Calculated properties

DFT (PBEsol) run on ordered Zr0.5Ti0.5Cu (space group P4mm, no. 99) finished: volume = 15.4 Å³ per atom
DFT (PBEsol) run on PtNiAl2 (space group P4/mmm, no. 123) finished: calculated band gap = 0.00 eV
PBE+D3(BJ) run on LiBiSbCl (space group R3m), at 1 GPa finished: mean electron effective mass = 0.26 electron masses
DFT (PBE) run on Sr6SiGeO2 (space group Pmma, no. 51), biaxial ε∥ = +2.4%, (001) plane (remark: doubtful: the gap is so narrow that the bands may be inverted) finished: hole mass (harmonic mean over directions) = 0.121 m_e
DFT (PBE) run on ordered Mg0.5Zn0.5O (space group P-4m2, no. 115), biaxial ε∥ = -0.75%, (001) plane finished: calculated smallest direct gap = 1.887 eV [observed: Mg0.5Zn0.5O (alloy, P63mc): band gap = 4.5 eV (film)]
DFT (PBEsol) run on MnFe2Ga (space group I4/mmm, no. 139), biaxial ε∥ = +1.5%, (001) plane finished: lattice constant a = 3.969 Å, lattice constant c = 5.690 Å, density = 8.760 g/cm³, mean distance to the nearest neighbour = 2.442 Å, shortest distance from Fe to its first shell of neighbours = 2.442 Å, longest distance from Fe to its first shell of neighbours = 2.442 Å
RPBE run on TiRuBi (space group P-62m, no. 189), 2 GPa finished: volume = 19.2 Å³ per atom
PET-MAD-S 1.6 (machine-learned potential) run on NbVO5 (space group Cm, no. 8), biaxial ε∥ = -1.2%, (001) plane finished: energy relative to the unstrained cell = 3.398 meV/atom, mean in-plane stress, positive in tension = -3.427 GPa
AM05 run on CsW2N6 (space group Fd-3m, no. 227) finished: calculated band gap = 0.00 eV
PET-OMAD-S (machine-learned potential) run on InGa2SbAs2 (space group P3m1, no. 156) finished: bulk modulus = 54 GPa
SCAN run on B2 CoAl (space group Pm-3m, no. 221) finished: density of states within about 0.2 eV of the Fermi level = 0.343 states/eV per atom, mean Fermi velocity = 2.882 10⁵ m/s
DFT (PBE) run on TiNbVN3 (space group Imm2, no. 44), +1.5% [100] uniaxial strain finished: volume = 9.8 Å³ per atom